Computed values

As2 Cr2 Tb1 (Pmmn) was studied in GGA-PBE, where its unit cell dimension a equals 4.173 Å, its unit-cell parameter b equals 4.513 Å and its cell length c equals 9.923 Å.
Co6 Ge6 Ta1 (P6/mmm) (+1% strain applied along the [1-100] axis) was studied in GGA-PBE, where its unit cell dimension a equals 5.055 Å, its cell length c equals 7.736 Å, its theoretical density equals 9.470 g/cm3, its average nearest-neighbor distance ⟨dNN⟩ equals 2.449 Å, its min. Ta–1NN distance equals 2.593 Å and its longest Ta–neighbour distance in the first coordination sphere equals 3.177 Å.
Within r²SCAN, In6 Se7 (P21/m) ((001)-plane biaxial strain: +2.4%) is found to have a unit cell dimension a of 9.758 Å, a unit-cell parameter b of 4.195 Å, a cell length c of 17.51 Å, a theoretical density of 5.872 g/cm3, an average nearest-neighbor distance ⟨dNN⟩ of 2.726 Å and a min. In–1NN distance of 2.637 Å. As measured, In6 Se7 (P21/m) has a = 9.433 Å (on the paper's own axes).
GdPd6As4 (P-6m2) was studied in PBE+U, where its unit cell dimension a equals 7.403 Å and its cell length c equals 4.026 Å.
Within LDA, Ag1 Ga1 O1 Te1 (R3m) (at p = 8 GPa) is found to have a unit cell dimension a of 3.046 Å, a cell length c of 23.73 Å, a theoretical density of 8.396 g/cm3, an average nearest-neighbor distance ⟨dNN⟩ of 2.416 Å and a relative volume change of -10.84 %.
Ge1 Mg2 O6 Si1 (Cc) (+3.6% strain applied along the [010] axis) was studied in r²SCAN, where its unit cell dimension a equals 10.14 Å, its unit-cell parameter b equals 9.141 Å, its cell length c equals 5.348 Å, its theoretical density equals 3.551 g/cm3, its average nearest-neighbor distance ⟨dNN⟩ equals 1.744 Å and its min. Si–1NN distance equals 1.613 Å.
Within r²SCAN, Cu4 Ge2 Hf3 (P-62m) (+1.2% strain applied along the [11-20] axis) is found to have a unit cell dimension a of 6.339 Å, a cell length c of 3.958 Å, a theoretical density of 11.19 g/cm3, an average nearest-neighbor distance ⟨dNN⟩ of 2.514 Å, a min. Hf–1NN distance of 2.605 Å and a longest Hf–neighbour distance in the first coordination sphere of 3.352 Å.
Within GGA-PBEsol, Pd2 Pt1 Si4 Zr1 (Pm) (at p = 8 GPa) (remark: doubtful) is found to have a unit cell dimension a of 4.774 Å.
Within GGA-PBEsol, Ge2 Ti1 V1 (Pmmm) (at p = 4.5 GPa) is found to have a unit cell dimension a of 3.469 Å, a unit-cell parameter b of 3.727 Å, a cell length c of 4.433 Å, a theoretical density of 7.072 g/cm3, an average nearest-neighbor distance ⟨dNN⟩ of 2.546 Å and a min. Ge–1NN distance of 2.546 Å.
Cr1 Dy1 Na1 O4 (Cmme) was studied in PBE+U, where its unit cell dimension a equals 5.273 Å, its unit-cell parameter b equals 5.319 Å and its cell length c equals 12.25 Å.
TaMn2 (P63/mmc) was studied in GGA-PBEsol, where its unit cell dimension a equals 4.747 Å, its cell length c equals 7.792 Å, its theoretical density equals 12.70 g/cm3, its average nearest-neighbor distance ⟨dNN⟩ equals 2.475 Å, its min. Mn–1NN distance equals 2.298 Å and its longest Mn–neighbour distance in the first coordination sphere equals 2.449 Å. In experiments on TaMn2 (P63/mmc), a = 4.86, c = 7.94 Å (MgZn2 type (C14)).
Ta4N5 (I4/m) was studied in GGA-PBE, where its unit cell dimension a equals 6.892 Å, its cell length c equals 4.295 Å, its theoretical density equals 12.92 g/cm3 and its average nearest-neighbor distance ⟨dNN⟩ equals 2.117 Å. When it is measured, a = 6.84, c = 4.241 Å (tetragonal).
Within GGA-PBEsol, Co1 Ni1 Si2 (P21) (-2% strain applied along the [100] axis) is found to have a unit cell dimension a of 4.325 Å, a unit-cell parameter b of 4.448 Å, a cell length c of 4.454 Å, a theoretical density of 6.736 g/cm3, an average nearest-neighbor distance ⟨dNN⟩ of 2.307 Å and a min. Ni–1NN distance of 2.313 Å.
Hf2 Se8 Ta1 Zr1 (P2/m) was studied in r²SCAN+D3(BJ), where its unit cell dimension a equals 6.390 Å, its unit-cell parameter b equals 3.680 Å, its cell length c equals 12.40 Å, its theoretical density equals 7.183 g/cm3, its average nearest-neighbor distance ⟨dNN⟩ equals 2.638 Å and its cell angle beta (conventional cell) equals 90.06 deg.
1T-tantalum disulfide was studied in PBE+D3(BJ), where its unit cell dimension a equals 3.327 Å, its cell length c equals 5.786 Å, its theoretical density equals 7.336 g/cm3 and its average nearest-neighbor distance ⟨dNN⟩ equals 2.466 Å. When TaS2 (P-3m1) is measured, a = 3.365 Å (1T) and the density is 7.1 g/cm³ (1s, pycnometry).
ScBN2 (Cm) (+2% biaxial strain in the (001) plane) was studied in GGA-PBE, where its unit cell dimension a equals 15.20 Å, its unit-cell parameter b equals 2.935 Å, its cell length c equals 5.737 Å, its theoretical density equals 3.475 g/cm3, its average nearest-neighbor distance ⟨dNN⟩ equals 1.713 Å and its min. B–1NN distance equals 1.420 Å.
ordered Mg0.8Zn0.2O (R-3m) ((10-10)-plane biaxial strain: +3%) was studied in GGA-PBE, where its unit cell dimension a equals 3.010 Å, its cell length c equals 38.05 Å, its theoretical density equals 3.964 g/cm3, its average nearest-neighbor distance ⟨dNN⟩ equals 2.111 Å, its min. Zn–1NN distance equals 2.101 Å and its longest Zn–neighbour distance in the first coordination sphere equals 2.247 Å.
Mo4 S1 Se1 Te6 (P3m1) was studied in rev-vdW-DF2, where its unit cell dimension a equals 3.458 Å, its cell length c equals 27.45 Å, its theoretical density equals 7.362 g/cm3 and its average nearest-neighbor distance ⟨dNN⟩ equals 2.653 Å.
Cd1 Sb2 Sn1 (I-42d) ((001)-plane biaxial strain: +0.75%) was studied in r²SCAN, where its unit cell dimension a equals 6.619 Å, its cell length c equals 12.86 Å, its theoretical density equals 5.594 g/cm3, its average nearest-neighbor distance ⟨dNN⟩ equals 2.838 Å, its min. Cd–1NN distance equals 2.836 Å and its longest Cd–neighbour distance in the first coordination sphere equals 2.836 Å.
Within GGA-PBEsol, In1 O6 Sc1 Y2 (R3) is found to have a unit cell dimension a of 5.586 Å, a cell length c of 14.54 Å, a theoretical density of 5.499 g/cm3, an average nearest-neighbor distance ⟨dNN⟩ of 2.123 Å, a min. In–1NN distance of 2.133 Å and a longest In–neighbour distance in the first coordination sphere of 2.263 Å.
Cd6 S1 Se5 (P3m1) was studied in GGA-PBE, where its unit cell dimension a equals 4.356 Å, its cell length c equals 21.33 Å, its theoretical density equals 5.220 g/cm3, its average nearest-neighbor distance ⟨dNN⟩ equals 2.654 Å, its min. Se–1NN distance equals 2.675 Å and its longest Se–neighbour distance in the first coordination sphere equals 2.692 Å.
palladium diphosphide (C2/c) ((001)-plane biaxial strain: +1.5%) was studied in GGA-PBEsol, where its unit cell dimension a equals 6.879 Å, its unit-cell parameter b equals 5.933 Å, its cell length c equals 5.823 Å, its theoretical density equals 5.599 g/cm3, its average nearest-neighbor distance ⟨dNN⟩ equals 2.259 Å and its min. Pd–1NN distance equals 2.337 Å. In the lab, unstrained PdP2 (NiP2 type, C2/c) shows a density of 5.631 g/cm³ (calculated from the unit cell).
Ni2GaBi (Pmn21) (-1.5% uniaxial strain along [001]) was studied in GGA-PBE, where its unit cell dimension a equals 4.073 Å, its unit-cell parameter b equals 6.280 Å, its cell length c equals 5.094 Å, its theoretical density equals 10.10 g/cm3, its average nearest-neighbor distance ⟨dNN⟩ equals 2.536 Å and its min. Bi–1NN distance equals 2.735 Å.
cubic calcium zirconate (Pm-3m) (at p = 4.5 GPa) was studied in GGA-PBEsol, where its unit cell dimension a equals 4.060 Å, its theoretical density equals 4.447 g/cm3, its average nearest-neighbor distance ⟨dNN⟩ equals 2.198 Å, its min. Ca–1NN distance equals 2.871 Å, its longest Ca–neighbour distance in the first coordination sphere equals 2.871 Å and its relative volume change equals -2.522 %. As measured, CaZrO3 (Pm-3m) at ambient pressure has a = 4.02 Å (diffraction). As measured, CaZrO3 (perovskite type, Pnma) at ambient pressure has a density of 4.621 g/cm³ (X-ray cell volume).